Computed values

Q: What does TPSS give for zinc blende BP in F-43m (ε_[111] = +0.5%, uniaxial)?
A: The volume is 12 Å³ per atom.
In experiments on unstrained BP (F-43m), the volume is 11.77 Å³/atom (diffraction).

Task: estimate the DFT (PBEsol) result for Au5Nb3 in Im-3m.
Answer: density 15.05 g/cm³, mean distance to the nearest neighbour 2.829 Å, lattice constant a 6.533 Å, mean distance from Nb to its 8 nearest neighbours 2.829 Å and mean distance from Au to its 8 nearest neighbours 2.829 Å

Task: estimate the DFT (PBEsol) result for GaSb.
Answer: shear modulus (Hill average) 30.82 GPa, Young's modulus (Hill average) 77.09 GPa, elastic constant C11 80.72 GPa, elastic constant C12 36.94 GPa, elastic constant C44 38.76 GPa and Poisson's ratio (Hill average) 0.251
As measured, GaSb (F-43m) has a shear modulus of 34.2 GPa (isotropic average of measured elastic constants), a Young's modulus of 76 GPa (cubic, 298 K), a C11 of 88.34 GPa (single crystal, 300 K), a C12 of 40.33 GPa (298 K, ultrasonic wave velocities), a C44 of 43.2 GPa (zinc blende, 300 K) and a Poisson's ratio of 0.3 (sphalerite).

Task: estimate the DFT (PBEsol) result for CaCu5 in P6/mmm.
Answer: formation energy -0.1 eV per atom